Simulation summary

## cubic perovskite potassium cadmium trifluoride
PET-OMat-S (machine-learned potential) results
volume: 17.8 Å³ per atom
measured: KCdF3 (Pnma): volume = 16.13 Å³/atom (diffraction)

## Al3AsSb2 in No. 156, +1.5% equibiaxial strain in (11-20)
PBE0 results
calculated smallest direct gap: 1.490 eV